Simulation summary

compound, symmetry, system, theory, atomic volume [Å³ per atom], observed
β-yttrium pyrosilicate, -, -, MS1, 13.2, "volume = 12.92 Å³/atom (280 K, diffraction)"
hexagonal lithium aluminum oxide (LiAlO2), P63/mmc, at 12 GPa, CHGNet 0.3.0 (machine-learned potential), 9.3, LiAlO2 (P41212) at ambient pressure: volume = 10.52 Å³/atom (diffraction)
monoclinic Hf3Ni2Si3Ge, Cm, -, GGA-PBEsol, 14.9, -
tetragonal NbRu5Si4, P4/mmm, -, GGA-PBEsol, 12.9, -